Computed values

| Crystal | Symmetry | Theory | Result | measured |
|---|---|---|---|---|
| D019 Fe3Ga | - | r²SCAN | maximum magnetic moment on an individual atom 2.61 μ_B; spontaneous magnetization 1.76 T; magnitude of the spin polarisation P at the Fermi energy 22 %; magnetic energy difference ΔE = E_other − EFM (lowest-energy other order) 61 meV per magnetic atom | Fe3Ga (Fm-3m): ordered moment = 2.5 μB (for Fe) |
| Lu6MgSnO12 | R-3 | HSE | average volume per atom 13.5 A^3/atom | - |